DFT results

Ca1 Cs2 F14 Fe1 Hf2 (Amm2) was studied in r2SCAN+U (remark: the magnetic order is undecided), where its largest atomic moment equals 3.54 μB, its magnetisation equals 0.14 T and its lead of parallel spins over the best other order equals 0.0 meV per magnetic atom.
Within HSE06, LiCuO2 (R-3m) is found to have a largest atomic moment of 1.08 μB, a magnetisation of 0.00 T and a lead of parallel spins over the best other order of -5 meV per magnetic atom.
iron vanadium oxide (FeV₂O₇) (C2/c) was studied in r2SCAN+U, where its largest atomic moment equals 3.32 μB, its magnetisation equals 0.00 T and its lead of parallel spins over the best other order equals -17 meV per magnetic atom.
skutterudite EuFe₄P₁₂ was studied in r2SCAN, where its largest atomic moment equals 6.61 μB, its magnetisation equals 0.26 T and its size of the spin polarisation at Fermi level equals 84 %.
Within r2SCAN, uranium platinum gallium silicide (UPt₂GaSi) (P4/nmm) is found to have a largest atomic moment of 2.53 μB, a magnetisation of 0.00 T, a size of the spin polarisation at Fermi level of 0.0 % and a lead of parallel spins over the best other order of -46 meV per magnetic atom.
the Ca-Ni-Zn compound Ca₆Ni₈Zn₁₅ (Fm3̄m) was studied in r2SCAN, where its largest atomic moment equals 0.08 μB, its magnetisation equals 0.03 T, its size of the spin polarisation at Fermi level equals 5 % and its lead of parallel spins over the best other order equals 9 meV per magnetic atom.
the Y-Co compound YCo₅ (P6/mmm) was studied in r2SCAN, where its largest atomic moment equals 1.86 μB, its magnetisation equals 1.12 T, its size of the spin polarisation at Fermi level equals 79 % and its lead of parallel spins over the best other order equals 72.1 meV per magnetic atom. When it is measured, the ordered moment is 1.77 μB (for Co, polarized neutron diffraction) and the saturation magnetisation is 1.06 T (hexagonal).
Within r2SCAN, titanium vanadium molybdenum carbide (TiVMo₂C₄) (P3̄m1) is found to have a largest atomic moment of 0.62 μB, a magnetisation of 0.00 T, a size of the spin polarisation at Fermi level of 0.0 % and a lead of parallel spins over the best other order of -2 meV per magnetic atom.
Mg2VO3 (C2/m) was studied in r2SCAN, where its largest atomic moment equals 2.13 μB, its magnetisation equals 0.00 T and its lead of parallel spins over the best other order equals -260 meV per magnetic atom.
uranium palladium silicide (UPd₂Si₂) (I4/mmm) was studied in r2SCAN, where its largest atomic moment equals 2.38 μB, its magnetisation equals 0.00 T, its size of the spin polarisation at Fermi level equals 0.0 % and its lead of parallel spins over the best other order equals -69 meV per magnetic atom. As measured, it has an ordered moment of 2.3 μB (for U).
Within r2SCAN+U, manganese iron vanadium oxide (MnFeVO₆) (P4̄2₁m) is found to have a largest atomic moment of 3.90 μB, a magnetisation of 0.00 T and a lead of parallel spins over the best other order of -51.2 meV per magnetic atom.
copper chloride (CuCl₄) (P2₁/c) was studied in r2SCAN+rVV10 (remark: the magnetic order is undecided), where its largest atomic moment equals 0.56 μB, its magnetisation equals 0.00 T and its lead of parallel spins over the best other order equals -0.3 meV per magnetic atom.
manganese uranium nitride (MnU₄N₅) (Immm) was studied in r2SCAN (remark: the magnetic order is undecided), where its largest atomic moment equals 2.23 μB, its magnetisation equals 0.00 T and its size of the spin polarisation at Fermi level equals 0.0 %.
the Mn-Co-Be compound MnCo₅Be₂ (R3̄m) was studied in r2SCAN, where its largest atomic moment equals 2.77 μB, its magnetisation equals 1.42 T, its size of the spin polarisation at Fermi level equals 40 % and its lead of parallel spins over the best other order equals 92 meV per magnetic atom.
Within r2SCAN, Br1 O1 Yb1 (P4/nmm) is found to have a largest atomic moment of 0.91 μB, a magnetisation of 0.19 T and a lead of parallel spins over the best other order of 0.0 meV per magnetic atom.
Cs3Co2Fe3O10 (C2) was studied in r2SCAN+U, where its largest atomic moment equals 3.64 μB, its magnetisation equals 0.00 T and its lead of parallel spins over the best other order equals -542 meV per magnetic atom.
Within PBE, barium nickel fluoride (Ba₂NiF₆) (P3̄m1) is found to have a largest atomic moment of 1.64 μB, a magnetisation of 0.00 T and a lead of parallel spins over the best other order of -1 meV per magnetic atom. Experiment gives Ba2NiF6 (tetragonal, I4/mmm) an ordered moment of 1.9 μB (for Ni, 4.2 K).
manganese iron vanadium oxide (Mn₂FeVO₆) (R3) was studied in r2SCAN+U, where its largest atomic moment equals 4.05 μB, its magnetisation equals 0.55 T and its lead of parallel spins over the best other order equals -93 meV per magnetic atom.
Within r2SCAN, iron vanadium oxide (FeV₂O₆) (Pnnm) is found to have a largest atomic moment of 3.67 μB, a magnetisation of 0.52 T, a size of the spin polarisation at Fermi level of 100 % and a lead of parallel spins over the best other order of 7 meV per magnetic atom.
Within r2SCAN, titanium chromium germanide (TiCrGe) (P6̄2m) is found to have a largest atomic moment of 2.46 μB, a magnetisation of 0.45 T, a size of the spin polarisation at Fermi level of 6 % and a lead of parallel spins over the best other order of 143 meV per magnetic atom.
sodium molybdenum fluoride (NaMo₂F₇) (Fm3̄m) was studied in r2SCAN+U, where its largest atomic moment equals 1.73 μB, its magnetisation equals 0.00 T and its lead of parallel spins over the best other order equals -96 meV per magnetic atom.
neptunium iridium germanide (NpIr₂Ge₂) (I4/mmm) was studied in r2SCAN (remark: the magnetic order is undecided), where its largest atomic moment equals 3.77 μB, its magnetisation equals 0.00 T, its size of the spin polarisation at Fermi level equals 0.0 % and its lead of parallel spins over the best other order equals -1.5 meV per magnetic atom.
nickel iron vanadium oxide (NiFeVO₄) (Pnma) was studied in r2SCAN+U, where its largest atomic moment equals 3.67 μB, its magnetisation equals 0.00 T and its lead of parallel spins over the best other order equals -106 meV per magnetic atom. Experimentally, NiFeVO4 (spinel, Fd-3m) has a saturation moment per atom of 0.1 μB.
Within r2SCAN+U, calcium chromium fluoride (CaCrF₄) (P1̄) is found to have a largest atomic moment of 3.04 μB, a magnetisation of 0.00 T and a lead of parallel spins over the best other order of -21.9 meV per magnetic atom.